Calculated properties

Q: What does r2SCAN give for Ca2AlTaO6 in C2/m?
A: The m*_h,b is 1.2 m_e, the c-axis hole mass m_h,c is 1.3 m_e and the effective mass of holes normal to the (100) plane is 20 m_e.

Q: What does r2SCAN give for apatite-type Eu5(PO4)3Cl?
A: The c-axis hole mass m_h,c is 28 m_e.

Task: estimate the r2SCAN result for Cs2CaNb2O7 in I4/mmm.
Answer: in-plane (ab) hole effective mass 2.1 m_e

Q: What does r²SCAN+U+rVV10 give for MoAs2O7 in P2_1/c?
A: The m*_h,b is 1.3 m_e and the effective hole mass along a direction tilted 16° from the normal to the a–b plane is 24 m_e.

Q: What does r²SCAN+rVV10 give for AuPCl4 in P2_1/c?
A: The effective hole mass along a direction tilted 4° from the c axis is 0.31 m_e, the m*_h,b is 3.8 m_e and the effective mass of holes at 4° to the bc-plane normal is 5.4 m_e.

Task: estimate the r²SCAN+rVV10 result for AgGaTeSe in I212121.
Answer: c-axis hole mass m_h,c 0.50 m_e, m_h* along a 0.55 m_e and m*_h,b 0.76 m_e

Q: What does r²SCAN+rVV10 give for Sn6GeF16 in C2/c?
A: The effective mass of holes at 18° to the bc-plane normal is 2.5 m_e, the effective hole mass along a direction tilted 18° from the c axis is 5.2 m_e and the m*_h,b is 9.1 m_e.

Q: What does r²SCAN+rVV10 give for C12H8Ag2N8O6 in C2/c?
A: The effective mass of holes at 6° to the bc-plane normal is 6.3 m_e, the m*_h,b is 6.8 m_e and the effective hole mass along a direction tilted 6° from the c axis is 12 m_e.

Task: estimate the r2SCAN result for CaGa4O7 in Pmn2_1.
Answer: c-axis hole mass m_h,c 2.2 m_e, m_h* along a 13 m_e and m*_h,b 36 m_e

Task: estimate the r²SCAN+U result for CrSnF4 in C2/c.
Answer: m*_h,b 7.4 m_e and c-axis hole mass m_h,c 15 m_e

Q: What does r2SCAN give for CuGaTeS in I2_12_12_1?
A: The m_h* along a is 0.52 m_e, the m*_h,b is 0.69 m_e and the c-axis hole mass m_h,c is 0.79 m_e.

Q: What does r²SCAN+rVV10 give for Tl3SbS3 in R3m?
A: The in-plane (ab) hole effective mass is 1.1 m_e and the c-axis hole mass m_h,c is 0.44 m_e.
In experiments on it, the hole mass is 0.196 m_e (light holes, 10 K, from exciton line shapes in wavelength-modulated reflection).